Calculated properties

LiAlSe2 (lithium aluminum selenide) in #122
functional: HSE06
calculated smallest direct gap: 3.938 eV
hole mass (harmonic mean over directions): 0.556 m_e
lab value: LiAlSe2 (Pna21): band gap 3.6 eV (powder, optical band gap)

Bi2 Sb4 Se1 Te8 in #8, +3.6% (001) biaxial strain
functional: TPSSh
calculated smallest direct gap: 0.393 eV

C18H8N4O2 in #12, at a pressure of 1 GPa
functional: r2SCAN+D3(BJ)
remark: doubtful
electron effective mass: 1.36 m_e

hexagonal Mg2Ni, +2.25% shear deformation between [11-20] and [1-100]
functional: EAM (force field)
energy relative to the unstrained cell: 0.528 meV/atom
shear stress: 0.394 GPa

scheelite-type ZrGeO4
functional: PBEsol
electron effective mass: 0.86 m_e

MoPt2Se6 (molybdenum platinum selenide) in #12
functional: r2SCAN+rVV10
density: 7.793 g/cm³
mean distance to the nearest neighbour: 2.521 Å
lattice constant a: 11.91 Å
lattice constant b: 3.625 Å
lattice constant c: 10.42 Å
β of the conventional cell: 114.6 °

PbCd4Te5 (lead cadmium telluride) in #160
functional: HSE06
calculated smallest direct gap: 1.633 eV

S6 Se1 Te1 W4 in #1
functional: GFN1-xTB (tight binding)
remark: doubtful: it relaxed to a cell whose proportions differ from the given one's by over 8%
volume: 17.5 Å³/atom